DFT results

Crystal & Space group & Case & Functional & Cell volume per atom [A^3/atom] & lab value \\
\hline
α-CsCl & Pm-3m & no spin & DFT-r2SCAN & 35.5 & CsCl (Pm-3m): volume = 34.84 Å³/atom (diffraction) \\
FeMo16W15 & F-43m, no. 216 & - & DFT-r2SCAN & 15.7 & - \\
Cd7Hg24Se32Ti & Cm, no. 8 & - & r2SCAN+rVV10 & 28.9 & - \\
InNb3O9 & C2/c & - & DFT-r2SCAN & 18.7 & - \\
MgTc2Zr3 & P4/mmm, no. 123 & - & DFT-r2SCAN & 19.5 & - \\
MAB phase AlB2Mn2 & Cmmm, no. 65 & - & DFT-r2SCAN & 9.6 & volume = 9.35 Å³/atom (diffraction) \\
LaSn & Cmcm, no. 63 & spin polarisation off & DFT-r2SCAN & 32.3 & - \\
Ca2O4Ti & Pbam, no. 55 & - & DFT-r2SCAN & 12.1 & - \\
NPd2Zr4 & Fd-3m, no. 227 & spin polarisation off & DFT-r2SCAN & 17.4 & - \\
Mo31O48Sb & R3, no. 146 & - & r2SCAN+U & 12.1 & - \\
Al7Y3Zn4 & C2/m, no. 12 & - & DFT-r2SCAN & 18.4 & - \\
As7C8GeTa16 & P-6m2, no. 187 & - & DFT-r2SCAN & 14.2 & - \\